Q: What does r2SCAN meta-GGA give for a gallium-on-aluminum substitution (GaAl) in Ba2ZnAl (space group R3m, #160) (substituted fraction x = 1/7)?
A: The electronic density of states near the Fermi level (within about 0.4 eV) is 0.965 states/eV per atom.

Q: What does vdW-DF2 give for a neutral tantalum-on-aluminum antisite (TaAl) (site 2 of 4) in TiTaPt2Al4 (space group Pmm2, #25) (32-site supercell)?
A: The electronic density of states near the Fermi level (within about 0.4 eV) is 0.669 states/eV per atom.

Task: estimate the GGA-PBEsol result for Hf2Se3 (space group R-3, #148).
Answer: calculated E_gap 0.00 eV

Task: estimate the GGA-PBEsol result for Cs2RbCr3Se6 (space group Cm, #8).
Answer: total magnetic moment per atom 0.75 Bohr magnetons per atom

Q: What does HSEsol give for the (010) surface of Ge2Sb2SeTe4 (space group Cm, #8) (11.8 Å thick film) (remark: doubtful: it includes the strain energy of another functional's geometry)?
A: The specific surface energy is 0.11 J/m2.

Q: What does r2SCAN+SOC give for CaYS2 (space group C2/m, #12)?
A: The electronic density of states near the Fermi level (within about 0.4 eV) is 0.341 states/eV per atom.

Task: estimate the HSE06 hybrid DFT result for Pb2CdO2Br2 (space group C2/m, #12).
Answer: calculated E_gap 3.09 eV

Q: What does r2SCAN meta-GGA give for the (010) surface of Sc3In2Se6 (space group C2/m, #12) (17.3 Å thick film)?
A: The electron work function is 5.10 eV.

Q: What does HISS give for wurtzite BeO?
A: The calculated largest gap near EF is 10.85 eV and the calculated E_gap (HOMO-LUMO) is 10.85 eV.
In the lab, it shows a band gap of 10.6 eV (wurtzite).

Task: estimate the r2SCAN meta-GGA result for a neutral missing molybdenum atom (VMo) in MoIr5Al4 (space group P4/mmm, #123) (40-site supercell).
Answer: electronic density of states near the Fermi level (within about 0.4 eV) 0.293 states/eV per atom

Q: What does GGA-PBEsol give for a neutral missing aluminum atom (VAl) (5-fold site) in La2CuGa4Al3 (space group P-4m2, #115) (30-site supercell, all Δμ = 0 relative to the elemental phases)?
A: The energy of formation is 0.22 eV.

Q: What does HSE06 hybrid DFT give for the (100) surface of CsGaH4 (space group Pnma) (9.9 Å film)?
A: The CBM depth below vacuum is 1.05 eV.

Task: estimate the BLYP result for the (110) surface of SrMg4 (space group I4/m, #87) (20.3 Å thick film).
Answer: electron work function 3.26 eV

Q: What does GGA-PBEsol give for a neutral sodium-on-tin antisite (NaSn) (3-fold site) in ordered K0.5Na0.5SnCl3 (space group R3, #146) (30-site supercell)?
A: The average outward displacement of the defect's nearest neighbors is 0.139 Å and the maximum change in position of a host atom is 0.490 Å.

Q: What does HSE06 hybrid DFT give for ordered CoPTe0.75Se0.25 (space group Pc, #7)?
A: The calculated E_gap is 1.05 eV.

Q: What does r2SCAN meta-GGA give for a neutral missing silver atom (VAg) (site 4 of 5) in MgAg12Sn3 (space group P4/mmm, #123) (32-site supercell, all Δμ = 0 relative to the elemental phases)?
A: The energy of formation is 0.65 eV.

Q: What does GGA-PBEsol give for Se substituting for Te (10-fold site) in Tl5Te3 (space group I4/mcm) (1 in 12)?
A: The substitution energy is 0.00 eV.

Task: estimate the DFT-LDA result for the (100) surface of TiCuGeSi (space group P4/nmm, #129) (9.0 Å thick film).
Answer: electronic density of states near the Fermi level (within about 0.2 eV) 0.689 states/eV per atom

Q: What does r2SCAN+SOC give for the (11-20) surface of CaYCu2Ge2 (space group P-3m1, #164) (4.2 Å thick film) (remark: doubtful: it includes the strain energy of another functional's geometry)?
A: The specific surface energy is 1.30 J/m2.

Task: estimate the r2SCAN meta-GGA result for the (11-20) surface of In3Al2N4As (space group R3m, #160) (3.5 Å thick film).
Answer: average distance from each atom to its closest neighbor 1.952 Å, film thickness (nucleus to nucleus) 3.118 Å and minimum nearest-neighbour distance 1.784 Å

Q: What does r2SCAN meta-GGA give for a manganese-on-hafnium substitution (MnHf) in ordered HfGa0.5Al1.5 (space group R-3m, #166) (substituted fraction x = 1/8)?
A: The substitution energy is 1.46 eV.

Task: estimate the r2SCAN+SOC result for a titanium-on-zirconium substitution (TiZr) in ScZrP2 (space group R-3m, #166) (substituted fraction x = 1/7) (remark: doubtful: it includes the strain energy of another functional's geometry).
Answer: substitution energy 0.84 eV

Q: What does r2SCAN meta-GGA give for La6Ru2Zn (space group C2/m, #12)?
A: The atomic volume is 28.1 Å³ per atom.

Task: estimate the GGA-PBEsol result for Au2In2SnBi (space group R3m).
Answer: electronic density of states near the Fermi level (within about 0.4 eV) 0.402 states/eV per atom

Task: estimate the HSE06 hybrid DFT result for a phosphorus-on-nitrogen substitution (PN) (site 2 of 3) in Hf4Zr2CN5 (space group C2/m, #12) (substituted fraction x = 1/15).
Answer: substitution energy 3.12 eV

Task: estimate the PET-MAD-S 1.6 (machine-learned potential) result for ordered Mg0.25Cd0.125Hg0.625S (space group I-42m, #121).
Answer: G_VRH 14.50 GPa, modulus of elasticity (Hill average) 40.03 GPa, highest Γ-point phonon frequency of the simulation cell 346.3 1/cm, mixing enthalpy with respect to P-4m2 MgCd3S4 and P-4m2 MgHg3S4 1.710 meV per atom, isotropic Poisson ratio (VRH) 0.381 and longitudinal acoustic velocity (polycrystalline average) 3.581 km/s

Task: estimate the HSE06 hybrid DFT result for the (001) surface of Sc2Te3 (space group Fddd, #70) (12.2 Å thick film).
Answer: valence band maximum below the vacuum level 5.37 eV

Q: What does r2SCAN meta-GGA give for ordered In0.875Al0.125Sb (space group Amm2, #38)?
A: The calculated largest gap near EF is 0.255 eV and the calculated E_gap (HOMO-LUMO) is 0.255 eV.

Task: estimate the PET-OMat-S (machine-learned potential) result for a magnesium-on-tin substitution (MgSn) in chalcopyrite CdSnP2 (substituted fraction x = 1/8).
Answer: substitution energy 0.48 eV

Task: estimate the r2SCAN+SOC result for the neutral hydrogen interstitial (H_i) in NbRuPt2 (space group P4/mmm, #123) (32-site supercell).
Answer: electronic density of states near the Fermi level (within about 0.4 eV) 0.543 states/eV per atom

Q: What does MS-B86bl give for BaLaSi2 (space group Cmcm, #63) (remark: doubtful: it includes the strain energy of another functional's geometry)?
A: The formation energy per atom is -0.58 eV/atom.

Task: estimate the PET-OMat-S (machine-learned potential) result for Sn6TeSe3S4 (space group P1).
Answer: G_VRH 7.26 GPa, modulus of elasticity (Hill average) 19.57 GPa, highest Γ-point phonon frequency of the simulation cell 226.1 1/cm, mixing enthalpy with respect to C2/m Sn3Te2S2 and C2/m Sn3Se2S2 3.768 meV per atom, isotropic Poisson ratio (VRH) 0.348 and longitudinal acoustic velocity (polycrystalline average) 2.502 km/s